* Bi25GaO39 (P1): r²SCAN with HSE06 band edges p-type limit of E$_{F}$ − E$_{V}$ 1.07 eV, n-type pinning energy below the conduction band minimum 0.92 eV
* SZr$_{2}$ (110) (Pnnm), top layer Zr, then Zr and S: r²SCAN work function 3.22 eV
* Bi$_{2}$Mg$_{4}$O$_{9}$ (P-3c1), Mg interstitial, in equilibrium with the host's decomposition products: r²SCAN with HSE06 band edges (remark: further charges may be stable) formation energy (E$_{F}$ = E$_{g}$/2) 0.51 eV
* stannite-type CuGaSe$_{4}$Zn$_{2}$, Fe substitutional on Zn: r²SCAN with HSE06 band edges (remark: further charges may be stable) number of unpaired electrons in the +1 charge state 5, number of unpaired electrons in the 0 charge state 4, number of unpaired electrons in the -1 charge state 3
* Li3TlTiS4 (P-43m), self-trapped electron: r²SCAN+rVV10 self-trapping energy 0.10 eV, energy level below the conduction band minimum 0.45 eV, lattice deformation energy 0.35 eV
* Li$_{2}$Se$_{4}$SnZn (Pc), Sn on the Zn site: r²SCAN with HSE06 band edges (-2/-1) CTL above the VBM 2.53 eV, (-2/-1) CTL below the CBM 0.05 eV
* AgS$_{6}$Ti$_{3}$ (2-1-14) (P-31c), top layer 3 S, then AgTi$_{3}$: r²SCAN surface energy γ 0.35 J/m^2
* BaCa$_{2}$S$_{4}$Sr (001) (Imma), top layer BaCaS$_{2}$, then S, from the bulk band edges: r²SCAN+rVV10 electron affinity 2.03 eV
* CuF$_{6}$Sr$_{2}$ (001) (Cmce), top layer half a layer of F, then 2 F and Sr$_{2}$Cu: r²SCAN perpendicular relaxation of the outermost fluorine atoms away from the slab's central plane -0.17 Å
* Cl$_{3}$Cs$_{2}$O$_{3}$Re (001) (Pnma), top layer CsOCl$_{2}$, then Cs: r²SCAN+rVV10 perpendicular relaxation of the outermost chlorine atoms away from the slab's central plane -0.13 Å, perpendicular relaxation of the outermost oxygen atoms away from the slab's central plane 0.14 Å, perpendicular relaxation of the outermost cesium atoms away from the slab's central plane -0.06 Å
* Br$_{5}$Cs$_{2}$Rb$_{3}$ (C2/m), Br vacancy, Wyckoff 2d, x = 0, y = 0.5, z = 0.5, most favourable chemical potentials for this defect: r²SCAN+rVV10 with HSE06 band edges defect formation energy of the +1 charge state for E$_{F}$ at the valence band edge -4.54 eV, defect formation energy of the 0 charge state for E$_{F}$ at the valence band edge 0.08 eV, defect formation energy of the -1 charge state for E$_{F}$ at the valence band edge 5.31 eV
* β-HgS (F-43m), In on Hg's site: r²SCAN+rVV10 with HSE06 band edges (remark: Its formation energy is below zero at every Fermi level, so either the crystal takes up this defect in bulk, or a competing phase that would limit it isn't listed) (0/+1) CTL above the VBM 0.39 eV, (0/+1) CTL below the CBM 0.00 eV
* Ba$_{6}$Ga$_{2}$O (010) (P2$_{1}$/c), top layer Ba, then Ba and Ga: r²SCAN work function 2.11 eV
* AlAuSe$_{2}$ (Ibam), Al vacancy, optimal growth conditions for forming the defect: r²SCAN+rVV10 with HSE06 band edges defect formation energy of the 0 charge state for E$_{F}$ at the valence band edge 2.41 eV, defect formation energy of the -1 charge state for E$_{F}$ at the valence band edge 2.47 eV, defect formation energy of the -2 charge state for E$_{F}$ at the valence band edge 2.97 eV, defect formation energy of the -3 charge state for E$_{F}$ at the valence band edge 4.15 eV
* Ni2InSbO6 (R3): r²SCAN+U atomic volume 11.1 Å3/atom
* m-hafnia, Ca substitutional on Hf adjacent to a Ca substitutional on Hf: HSE06 (remark: the host may rearrange around Ca_Hf–Ca_Hf(-2)) (-4/-2) CTL above the VBM 2.06 eV, (-4/-2) CTL below the CBM 3.63 eV
* Cu0.75Ag2.25PSe4 (Pmn21), random alloy: HSE06 calculated E$_{g}$ (with SOC) 1.33 eV
* CdSe (cadmium selenide) (P6$_{3}$mc), (11-20) slab, top layer CdSe, then CdSe: r²SCAN+rVV10 surface energy γ 0.45 J/m^2
* åkermanite-type Ba$_{2}$CoGe$_{2}$O$_{7}$: r²SCAN+U magnetization M 0.00 μ_B/atom [lab value: saturation moment per atom = 0.2583 μB (in a saturating field, along c, 0.5 K, pulsed-field magnetization)]
* Co$_{3}$CuO$_{16}$P$_{4}$ (010) (Pm), top layer 2 O, then Co$_{2}$P$_{2}$O$_{4}$, 2 O and 2 O, from the bulk band edges: HSE06 electron affinity 7.80 eV
* Al2AsP (P-4m2), interstitial As, in the growth that favours it most: r²SCAN with HSE06 band edges (remark: further charges may be stable) defect formation energy of the +3 charge state for E$_{F}$ at the valence band edge 2.04 eV, defect formation energy of the +2 charge state for E$_{F}$ at the valence band edge 2.30 eV, defect formation energy of the +1 charge state for E$_{F}$ at the valence band edge 2.55 eV, defect formation energy of the 0 charge state for E$_{F}$ at the valence band edge 3.73 eV, defect formation energy of the -1 charge state for E$_{F}$ at the valence band edge 4.94 eV
* Hf$_{3}$N$_{4}$ (hafnium(IV) nitride) (C2/m), interstitial Li: r²SCAN with HSE06 band edges (0/+1) CTL below the CBM 0.00 eV
* BaInNbO5 (C2/c), (110) surface, ending in O over Ba, from the bulk band edges: HSE06 electron affinity 2.18 eV
* AlGaSb$_{2}$ (R3m), Sb vacancy, Wyckoff site 3a, x = 0, y = 0, z = 0.63: HSE06 (+1/+3) CTL above the VBM 0.09 eV, (+1/+3) CTL below the CBM 0.96 eV, (-1/+1) CTL above the VBM 0.45 eV, (-1/+1) CTL below the CBM 0.60 eV
* BaSiO$_{3}$ (barium metasilicate) (R-3m), O vacancy, Wyckoff position 18h (0.14, 0.86, 0.56): HSE06 (remark: further charges may be stable) (0/+2) CTL above the VBM 3.73 eV, (0/+2) CTL below the CBM 1.58 eV
* strontium hexaaluminate (SrAl$_{12}$O$_{19}$): r²SCAN minimum aluminum–oxygen bond distance d$_{min}$ 1.75 Å, minimum strontium–oxygen bond distance d$_{min}$ 2.74 Å
* MgO (magnesia), Ga substitutional on Mg adjacent to a N substitutional on O: PBE0 (+1/+2) CTL above the VBM 0.75 eV, (0/+1) CTL above the VBM 1.97 eV, (-2/0) CTL above the VBM 6.72 eV
* AlN (aluminum nitride), Ca substitutional on Al adjacent to a Si substitutional on Al: r²SCAN binding energy (positive = bound) for Ca$_{Al}^{+1}$ + Si$_{Al}^{+1}$ -> (Ca$_{Al}$–Si$_{Al}$)$^{+2}$ -0.08 eV, binding energy (positive = bound) for Ca$_{Al}^{0}$ + Si$_{Al}^{+1}$ -> (Ca$_{Al}$–Si$_{Al}$)$^{+1}$ 0.35 eV, binding energy (positive = bound) for Ca$_{Al}^{-1}$ + Si$_{Al}^{+1}$ -> (Ca$_{Al}$–Si$_{Al}$)$^{0}$ 0.69 eV
* BiGeLa$_{4}$Te$_{2}$ (001) (P2/m), top layer half a layer of BiTe, then 2 La: r²SCAN+rVV10 scalar surface stress ½ Tr f (positive if tensile) 0.2 N/m
* rock-salt lead(II) telluride, Pb interstitial, optimal growth conditions for forming the defect: r²SCAN+rVV10 with HSE06 band edges (remark: further charges may be stable) defect formation energy of the +4 charge state for E$_{F}$ at the valence band edge 0.73 eV, defect formation energy of the +3 charge state for E$_{F}$ at the valence band edge 0.67 eV, defect formation energy of the +2 charge state for E$_{F}$ at the valence band edge 0.55 eV, defect formation energy of the +1 charge state for E$_{F}$ at the valence band edge 1.65 eV, defect formation energy of the 0 charge state for E$_{F}$ at the valence band edge 2.53 eV
* Ag$_{2}$InO$_{4}$Sc (P-3m1), N substitutional on O, Wyckoff position 2d (1/3, 2/3, 0.41): r²SCAN with HSE06 band edges (remark: further charges may be stable) number of unpaired electrons in the 0 charge state 1, number of unpaired electrons in the -1 charge state 0.00
* Al$_{2}$ScY (102) (P4/mmm), top layer Al, then YSc: r²SCAN work function 3.45 eV